Computed values

r2SCAN run on Cs2GdGaO4 (I-4) (remark: the magnetic order is undecided) finished: net magnetic moment = 0.88 μB per atom
r2SCAN+rVV10 run on zirconium diiodide (No. 148) finished: density = 5.60 g/cm³, energy above competing phases = 69 meV/atom, cohesive energy = 3.94 eV/atom
r2SCAN+rVV10 run on NaIrS2 (P-3m1) finished: density = 6.57 g/cm³, energy above competing phases = -60 meV/atom, cohesive energy = 4.56 eV/atom
PBE run on Pd5In6 (No. 123) finished: density = 9.56 g/cm³, energy above competing phases = 27 meV/atom, cohesive energy = 3.41 eV/atom, states at Fermi level = 0.37 per eV per atom
r2SCAN run on UVB4 (No. 55) finished: volume = 10.1 Å³ per atom
HSE06 run on RaB3O5Cl (No. 113) finished: calculated band gap = 5.46 eV
PET-MAD run on MgOsGe2 (No. 63), temperature: 1200 finished: difference between the largest and the smallest expansion along the cell's axes, from 300 K to 1200 K, in dynamics under a universal potential = 69.8 10⁻⁶/K
r2SCAN run on SrAlGe (No. 194) finished: net magnetic moment = 0.00 μB per atom
r2SCAN+rVV10 run on Cs4PtCl2 (I4/mmm) finished: formation energy = -1.33 eV per atom
r2SCAN run on lithium metaphosphate (No. 39) finished: net magnetic moment = 0.00 μB per atom
r2SCAN run on ordered Zr0.5Ti0.5Zn (No. 225) finished: bulk modulus = 119 GPa
r2SCANh run on Tl2AlCrF6 (No. 139) finished: calculated least direct gap = 1.72 eV, density = 6.50 g/cm³
r2SCAN+rVV10 run on NiMnO2(OH)2 (No. 14) finished: density = 5.00 g/cm³, energy above competing phases = 17 meV/atom, cohesive energy = 4.56 eV/atom
PBE run on PrScSi (No. 139), spin polarization neglected finished: formation energy = -0.61 eV per atom
HSE06 run on Na3CaCl3 (Pm-3m) finished: calculated band gap = 0.13 eV
r2SCAN run on NbCo4Al3Ge (No. 160) finished: density = 6.95 g/cm³, energy above competing phases = 142 meV/atom, cohesive energy = 4.83 eV/atom, states at Fermi level = 0.44 per eV per atom
PBE run on Rb2Na3InS4 (P42/mcm) finished: net magnetic moment = 0.00 μB per atom
HSE06 run on Cs2ThTeO6 (No. 164) finished: calculated least direct gap = 3.73 eV
PBE run on lutetium tantalate (No. 4) finished: volume = 11.5 Å³ per atom [experimental value: LuTaO4 (P2/c): volume 11.92 Å³/atom (diffraction)]
r2SCAN run on Nb3Ni2Os7 (No. 123) finished: density = 16.71 g/cm³, cohesive energy = 7.26 eV/atom, states at Fermi level = 0.86 per eV per atom
r2SCAN run on AgPaS3 (No. 63) finished: shear modulus = 19 GPa, Young's modulus = 52 GPa
r2SCAN+U run on Li5Fe2Al3O10 (No. 12) finished: net magnetic moment = 0.00 μB per atom
r2SCAN+rVV10 run on LiMo2NS3 (Pm) finished: volume = 14.8 Å³ per atom
r2SCANh run on Co2P3O10 (P21/m) finished: largest atomic moment = 2.87 μB, magnetisation = 0.00 T, lead of parallel spins over the best other order = -10 meV per magnetic atom